Computed values

crystal  symmetry  system  method  remark  calculated band-gap energy [eV]  expt.
H₄NI  P4/nmm, No. 129  isolated sheet, 2 monolayers  rVV10  -  3.68  -
Bi2Se3  R-3c  -  MS-PBEl  -  0.85  Bi2Se3 (R-3m): band gap 0.3 eV (298 K)
GaS  Amm2, No. 38  -  HSE06+D3(BJ)  -  2.38  GaS (beta, hexagonal layered, P63/mmc): band gap 2.62 eV (single crystal, 10 K, optical transmission)
In₂SeS  Imm2, No. 44  isolated sheet, 2 monolayers  HSE06+D3(BJ)  -  2.05  -
PbBrI  Pnma, No. 62  (010) surface, 11.2 Å slab  DFT-HSE06  -  3.43  -
Sc3RuCo2Sn3  P-62m  (10-10) surface, 19.2 Å film  BEEF-vdW  -  0.00  -
In₂Al₃P₃As₂  Imm2, No. 44  (010) surface, 8.1 Å slab  DFT-HSE06  -  1.57  -
MgCu₂Se₂  R-3m, No. 166  (11-20) surface, 7.8 Å slab  HSEsol  -  1.78  -
Cd₂P₃I  C2/c, No. 15  (010) surface, 4.6 Å slab  DFT-HSE06  -  0.91  bulk Cd2P3I (C2/c): band gap 1.74 eV (powder)
Sr2Mn2SnO8  C2/m  (110) surface, 10.4 Å film  DFT-HSE06  -  2.81  -
PbSn2Te3  Immm  (100) surface, 11.2 Å film  HSEsol+SOC  doubtful  0.00  -
Ir₆Zn₅Ge  Cmmm, No. 65  (010) surface, 6.4 Å slab  HSEsol  -  0.00  -
YPt2In  -  (010) film, about 9 Å thick (on the ordered crystal's own axes), with Al for the outermost In  HISS  -  0.00  -
MoAl₄  I4/m, No. 87  -  DFT-PBEsol  -  0.00  -
SrScAgTe₂Se  Cmc2₁, No. 36  -  DFT-r2SCAN  -  0.78  -
Nb₅In₂  C2/m, No. 12  -  DFT (LDA)  -  0.00  -
NbRuCu  I4mm, No. 107  -  HISS  -  0.00  -
CaLa₂ZrO₆  R-3, No. 148  (11-20) surface, 8.9 Å slab  DFT-PBEsol  -  3.40  -
Rb₂HfCl₆  -  (10-11)-oriented film, film thickness ~12 Å, {111}-oriented with respect to the parent cubic axes, Cs in place of the outermost Rb  HSE12  -  6.00  -
Cs₂AgCl₇  I4/mmm, No. 139  (010) surface, 3.8 Å slab  DFT-HSE06  -  1.55  -
TiIrPdCu  F-43m  -  HSE12s  -  0.00  -
NbNi₂Al₅  I4/mmm, No. 139  -  DFT-HSE06  -  0.00  -
MnPd₆Bi  P4/mmm, No. 123  -  DFT-PBEsol  -  0.00  -
LaPdNiGe₂  P4/nmm, No. 129  (100) surface, 8.4 Å slab  DFT-PBEsol  -  0.00  -